DFT results

TaTiC2 (P4/mmm), (110) surface, film 4.4 angstroms in thickness by DFT-PBE => density of states within about 0.2 eV of the Fermi level 0.368 states/eV per atom
HfZrO4 (P2_1), (100) surface, film 10.1 angstroms in thickness by DFT-PBEsol => surface energy 1.88 J/m2
ZnSnO3 (C2/m), (100) surface, film 18.9 angstroms in thickness by DFT-PBE => mean distance to the nearest neighbour 1.984 Å, distance between the film's outermost nuclei 16.98 Å, shortest distance between two atoms 1.924 Å
TaSiC2 (P3m1), B substituting for Si, 11.1% B by RPBE => density of states within about 0.4 eV of the Fermi level 0.407 states/eV per atom
ZrTi2C3 (P-3m1), B on the C site (B_C) (next to 3 Ti and 3 Zr), 1 out of 12 by DFT (LDA) => density of states within about 0.4 eV of the Fermi level 0.197 states/eV per atom
Si-XII, neutral vacancy (V_Si) (site 1 of 2), referenced to the elemental phases, 32 atoms per supercell, biaxial ε∥ = -1% in (0001) by optB88-vdW (remark: doubtful: it includes the strain energy of another functional's geometry) => defect formation energy 2.05 eV
CaSnO3 (R-3), (0001) surface, 20.3 Å film by AM05 => electron affinity 0.94 eV
SnSi5 (P-3m1), neutral Si vacancy (V_Si) (site 1 of 5), Si-rich environment, 36 atoms per supercell by PET-MAD-S 1.6 (machine-learned potential) => defect formation energy 3.87 eV
MnSn2 (I4/mcm), (101) surface, film 6.2 angstroms in thickness by DFT-PBEsol => net moment 0.82 μB/atom
TiW5 (Cmmm), (010) surface, film 6.7 angstroms in thickness by DFT-PBE => mean distance to the nearest neighbour 2.717 Å, distance between the film's outermost nuclei 4.472 Å, shortest distance between two atoms 2.692 Å
Nb2WMo2 (I4/mmm), (101) surface, film 6.3 angstroms in thickness by DFT-PBE => mean distance to the nearest neighbour 2.596 Å, distance between the film's outermost nuclei 5.245 Å, shortest distance between two atoms 2.544 Å
ScAlN2 (P3m1), C on the N site (C_N) (next to 1 Al and 3 Sc), 1 out of 18 by DFT-r2SCAN => net spin moment of the cell 1 μB, largest spin moment on one atom 0.412 μB
Sc2InGaN4 (P2_1/m) by DFT-PBEsol => energy of formation -0.97 eV/atom
GeSb2Te4, Ga on the Ge site (Ga_Ge) in a sheet, 1 out of 4 by DFT-PBEsol => lattice constant a 4.216 Å, height between the outermost atoms 10.75 Å, mean distance from the doped site to its 6 nearest neighbours 2.937 Å, change in area per atom 0.029 %
cubic Rb2PtI6 by PET-OMAD-S (machine-learned potential) => volume 38.3 Å³/atom; vs experimental value: volume 39.20 Å³/atom (diffraction)
t-HfO2, (100) surface, film 7.2 angstroms in thickness by DFT-PBEsol (remark: doubtful: it includes the strain energy of another functional's geometry) => surface energy 1.15 J/m2